We ran DFT (r2SCAN) on Na7CuF9 (P1) and found that its D_calc is 3.01 g/cc, its energy above the lowest-energy combination of other phases is 52 meV/atom and its cohesive energy is 3.86 eV/atom.

When orthorhombic ScMoB4 (Cmcm) is calculated with DFT (r2SCAN), the formation energy is -0.74 eV/atom.

We ran r²SCAN+U+rVV10 on K3Fe2Br2Cl7 (C2) and found that its magnetic moment per atom is 0.00 μ_B/atom.

When FeAuF6 (P-1) is calculated with r²SCAN+U, the site magnetic moment (max.) is 3.90 μB, the spontaneous magnetization is 0.00 T and the energetic preference for ferromagnetism over the lowest-lying alternative ordering is -2 meV per magnetic atom.

When tetragonal UCoIr5Zn (P4/mmm) is calculated with DFT-PBE, the D_calc is 18.12 g/cc, the energy above the lowest-energy combination of other phases is 98 meV/atom, the cohesive energy is 6.39 eV/atom and the Fermi-level density of states is 0.98 per eV per atom.

We ran DFT (r2SCAN) on PtZnGa (I4/mmm) and found that its magnetic moment per atom is 0.00 μ_B/atom.

We ran r²SCAN+D4 on tetragonal LiAg2SO4 (I4/mmm) and found that its atomic volume is 12.9 A^3/atom.

When monoclinic KAuS2 (C2/m) is calculated with HSEsol, the calculated direct band gap is 2.23 eV, the D_calc is 4.59 g/cc and the energy above the lowest-energy combination of other phases is 30 meV/atom.

We ran r²SCAN+U on monoclinic MoP2O7 (P21) and found that its maximum spin polarization of the current over all directions is 0.0 %, its maximum altermagnetic spin splitting is 0.00 eV, its average AM spin splitting is 0.000 eV and its energy by which the lowest altermagnetic ordering is favored over its best non-AM competitor is -2.3 meV per magnetic atom.

We ran r²SCANh on Cs2HgGeO4 (C2) and found that its magnetic moment per atom is 0.00 μ_B/atom.

We ran hybrid DFT (HSE06) on CuPt-ordered InGaSb2 and found that its calculated band gap is 0.16 eV. When Ga0.5In0.5Sb (alloy, F-43m) is measured, the band gap is 0.34 eV.

We ran HSEsol on tetragonal CdGa2SiN4 (I-4) and found that its calculated direct band gap is 2.94 eV and its D_calc is 6.15 g/cc.

We ran hybrid DFT (HSE06) on zinc-blende SrO (F-43m) and found that its calculated direct band gap is 4.74 eV. Experiment gives SrO (phase not stated) a smallest direct gap of 5.79 eV (2 K, at X).

We ran DFT (r2SCAN) on tetragonal EuMo2Si2C (P4/mmm) and found that its atomic volume is 16.0 A^3/atom.

We ran DD-RSH-CAM with spin-orbit coupling on PbFCl-type BiOBr and found that its calculated band gap is 3.27 eV. When it is measured, the band gap is 2.7 eV.

We ran r²SCAN+rVV10 on monoclinic RbBi2F7 (C2) and found that its magnetic moment per atom is 0.00 μ_B/atom.

When orthorhombic CrMoCl6 (Fdd2) is calculated with r²SCAN+U+rVV10, the atomic volume is 23.5 A^3/atom.

When DyAu6In (Pmm2) (no spin) is calculated with DFT-PBE (remark: 4f levels left out), the calculated band gap is 0.00 eV.

When orthorhombic MnTcO3 (Pnma) is calculated with r²SCAN+U, the maximum altermagnetic spin splitting is 0.25 eV, the average AM spin splitting is 0.038 eV and the energy by which the lowest altermagnetic ordering is favored over its best non-AM competitor is 10.0 meV per magnetic atom.

We ran r²SCAN+rVV10 on trigonal GaTeCl (P3m1) and found that its magnetic moment per atom is 0.00 μ_B/atom.

We ran r²SCAN+rVV10 on KCuSb2TeSe3 (Cmcm) and found that its atomic volume is 27.2 A^3/atom.

When tetragonal VAsO4 (I41md) is calculated with r²SCAN+rVV10, the formation energy is -1.96 eV/atom.

When orthorhombic TeSeO3 (Pnma) is calculated with hybrid DFT (HSE06), the calculated direct band gap is 1.79 eV.

We ran DFT-PBE on B2 TbMg and found that its atomic volume is 27.4 A^3/atom. In the lab, it shows a volume of 26.96 Å³/atom (diffraction).

We ran DFT (r2SCAN) on orthorhombic YBeScO4 (Pnma) and found that its D_calc is 4.22 g/cc, its energy above the lowest-energy combination of other phases is 22 meV/atom and its cohesive energy is 6.92 eV/atom.

When orthorhombic Sc3Cu4Si4 (Immm) is calculated with DFT (r2SCAN), the formation energy is -0.65 eV/atom.

We ran r²SCAN+rVV10 on hexagonal TaBr3 (P-62m) and found that its D_calc is 6.09 g/cc, its energy above the lowest-energy combination of other phases is 125 meV/atom and its cohesive energy is 4.10 eV/atom.

We ran DFT (r2SCAN) on soda niter (NaNO3) and found that its calculated direct band gap is 3.94 eV.

We ran DFT (r2SCAN) on trigonal Na2ZrBr6 (P-31m) and found that its D_calc is 3.75 g/cc, its energy above the lowest-energy combination of other phases is 35 meV/atom and its cohesive energy is 3.44 eV/atom.

When trigonal Th2Al3C4 (P3m1) is calculated with DFT-PBE, the D_calc is 7.42 g/cc, the energy above the lowest-energy combination of other phases is 95 meV/atom, the cohesive energy is 6.23 eV/atom and the Fermi-level density of states is 0.19 per eV per atom.

We ran DFT-PBE on tetragonal GdCo4B4 (P42/nmc) and found that its site magnetic moment (max.) is 6.90 μB, its spontaneous magnetization is 0.97 T, its abs(P(E_F)) is 11 % and its energetic preference for ferromagnetism over the lowest-lying alternative ordering is 0.0 meV per magnetic atom.

When C3H5N3S2 (P1) is calculated with r²SCAN+D4, the atomic volume is 13.9 A^3/atom.